First-principles data

Within PET-OMat-S (machine-learned potential), LaIn2BiTe3S [Pm] (remark: doubtful: the cell and its end members may not have kept one structure) is found to have a ΔH_mix relative to LaIn2BiTe4 (P2/m) and LaIn2BiS4 (P2/m) of 26.22 meV atom⁻¹.
Within N12, KZn2BSe3Cl2 [R32] (remark: without LO-TO splitting) is found to have a top zone-centre optical mode of 738 cm-1.
TlPbTeCl [R3m] was studied in GGA-PBEsol, where its Debye temperature from elastic constants equals 125.1 K.
Within WC, FeAl [Cmcm] is found to have a calculated bandgap of 0.00 eV. In the lab, FeAl (Pm-3m) shows a band gap of 0 eV (metallic, no gap).
ordered La3SbSe1.5S0.5 [C2] was studied in PET-OMat-S (machine-learned potential), where its B0 equals 62 GPa.
monoclinic Ag2CO3 (biaxially strained by -1.5% in the (010) plane) was studied in PET-OMat-S+D3(BJ) (machine-learned potential), where its strain energy Es equals 1.706 meV atom⁻¹ and its mean biaxial stress (tension positive) equals -1.459 GPa.
Within GGA-PBEsol, KGeSb [R3m] is found to have a Debye temperature from elastic constants of 221.0 K.
Within PET-OMAD-S (machine-learned potential), ScAl5N6 [P3m1] (biaxially strained by -1.5% in the (0001) plane) is found to have an orientation-averaged phonon thermal conductivity at 300 K of 103.9 W/(m K), a lattice thermal conductivity perpendicular to the c axis at 300 K of 134.0 W/(m K), a κL,c(300 K) of 43.71 W/(m K) and an orientation-averaged phonon thermal conductivity at 300 K for isotopically pure material of 104.0 W/(m K).